Benchmark for EuMnO3 (Pnma)

Bulk modulus: calculated: HSE06, Reuss's bound, as under hydrostatic pressure 149 GPa; r2SCAN0 172 GPa; RPBE 147 GPa; r²SCAN 182 GPa; HSE06 156 GPa; LDA 187 GPa; PET-OMat, Reuss's bound at 300 K, on a structure that the potential relaxed and DFT didn't 134 GPa; B3LYP, Reuss's bound, as under hydrostatic pressure 129 GPa; BLYP 148 GPa; PBEsol 166 GPa; revPBE+D3 159 GPa; PBE+U 143 GPa; PBE0 156 GPa; PBE 157 GPa | expt.: 170 GPa (orthorhombic perovskite, 300 K, synchrotron powder XRD in diamond anvil cell); 185 GPa (orthorhombic, 298 K, Birch-Murnaghan fit, K0' free, high-pressure synchrotron XRD)
Volume: calculated: PBE0 11.71 Å³/atom; PBE 11.37 Å³/atom; PBE+D3 11.14 Å³/atom; LAK 11.62 Å³/atom; PBE+U 11.86 Å³/atom; LDA 10.33 Å³/atom; B3LYP 12.12 Å³/atom; HSE06 11.7 Å³/atom; vdW-DF2 12.09 Å³/atom; AM05 10.87 Å³/atom; optB86b-vdW 11.07 Å³/atom; r²SCAN 11.24 Å³/atom; revPBE+D3 11.22 Å³/atom; PBEsol 10.8 Å³/atom | expt.: 11.67 Å³/atom (diffraction)